Simulation summary

ordered Hf0.75Zr0.25PdGe in Pm ((001) plane strained biaxially by -1%) was studied in r2SCAN, where its volume per atom equals 16.6 Å³/atom. Within rVV10, Hf3TaS2Te5Se in Pm ((010) plane strained biaxially by +1.5%) is found to have a volume per atom of 28.6 Å³/atom. Within r2SCAN, NaNiTl2F6 in I4/mmm is found to have a volume per atom of 14.5 Å³/atom. Within rVV10, Ni2PtAl3 in P3m1 ((10-10) plane strained biaxially by -0.5%) is found to have a volume per atom of 13.9 Å³/atom. Within HSE06, CsPdC2N2Br in I4/mmm (at 2 gigapascals) is found to have a volume per atom of 23.5 Å³/atom. AgZnTe2 in Fdd2 was studied in PBEsol, where its volume per atom equals 28.8 Å³/atom. Within r2SCAN, LaNiNb2O7Cl in P4/mmm is found to have a volume per atom of 14.7 Å³/atom. Within r2SCAN+D3(BJ)-ATM, C10H5ClO3 in P-1 (at 2 GPa) is found to have a volume per atom of 9.7 Å³/atom. Experiment gives C10H5ClO3 (P-1) at ambient pressure a volume of 10.95 Å³/atom (100 K, diffraction). Ca3GeO5 in P-43m ((001) plane strained biaxially by -1%) was studied in HSE06, where its volume per atom equals 14.4 Å³/atom. BaCaMnO4 in I4mm (+0.5% uniaxial strain along [001]) was studied in PBEsol, where its volume per atom equals 12.9 Å³/atom. Within OFR2, BaCdCu2P2 in P-3m1 is found to have a volume per atom of 19.0 Å³/atom. CuAlSe2 in R3m was studied in PBEsol+D3(BJ), where its volume per atom equals 20.8 Å³/atom. Measurements on CuAlSe2 (I-42d) find a volume of 21.54 Å³/atom (diffraction). Ta2W3Mo2 in R-3m ((0001) plane strained biaxially by +2%) was studied in r2SCAN, where its volume per atom equals 16.6 Å³/atom. ZrPtS4 in P2/m ((100) plane strained biaxially by +2%) was studied in rev-vdW-DF2, where its volume per atom equals 20.8 Å³/atom. ordered Zn0.2Hg0.8Se0.4Te0.6 in I-4m2 ((001) plane strained biaxially by -1%) was studied in SOGGA, where its volume per atom equals 30.4 Å³/atom. MoCr4Al in F-43m (+0.75% uniaxial strain along [110]) was studied in PET-OMAD-S (machine-learned potential), where its volume per atom equals 12.5 Å³/atom. Within HSE06, LaTaN2O in Fmmm (+1.5% strain applied along the [100] axis) is found to have a volume per atom of 13.1 Å³/atom. Within PET-MAD-S 1.6 (machine-learned potential), CSi4 in I-4m2 is found to have a volume per atom of 15.6 Å³/atom. SrIrPdO6 in P312 was studied in PBEsol, where its volume per atom equals 13.9 Å³/atom. Within PET-OMAD-S (machine-learned potential), ordered GaSb2P2.5As0.5 in P3m1 is found to have a volume per atom of 28.1 Å³/atom. KBe2F5 in C2 (+0.5% strain applied along the [001] axis) was studied in PET-OMAD-S+D3(BJ) (machine-learned potential), where its volume per atom equals 12.8 Å³/atom. Within HSE06, stannite Cu2CdSiTe4 in I-42m is found to have a volume per atom of 28.3 Å³/atom. Within PET-MAD-S 1.6 (machine-learned potential), RaCaScNbO6 in F-43m is found to have a volume per atom of 13.7 Å³/atom. Within PBEsol, Ba3Pb4 in Immm is found to have a volume per atom of 39.3 Å³/atom. BaCdSbF in P4/nmm was studied in r2SCAN, where its volume per atom equals 26.1 Å³/atom. In experiments on BaCdSbF (P4/nmm), the volume is 25.53 Å³/atom (200 K, diffraction). NaGaCl3Br in Cm was studied in PET-OMAD-S (machine-learned potential), where its volume per atom equals 30.5 Å³/atom. Within MACE-MPA-0 (machine-learned potential), VInO3 in P63/mmc is found to have a volume per atom of 12.7 Å³/atom. Within optPBE-vdW, FePt2Zn in Pmmm (spins parallel) is found to have a volume per atom of 14.6 Å³/atom. YBO2Se in Cmc21 (-1.2% strain applied along the [010] axis) was studied in AM05, where its volume per atom equals 19.1 Å³/atom. Ni3In2Bi in P6/mmm was studied in PBEsol, where its volume per atom equals 17.3 Å³/atom. Within PET-OMat-S (machine-learned potential), InAl2Ga2Sb5 in P1 is found to have a volume per atom of 31.3 Å³/atom. W4CuAgGa2 in Pm ((001) plane strained biaxially by +1.5%) was studied in HSEsol, where its volume per atom equals 15.4 Å³/atom.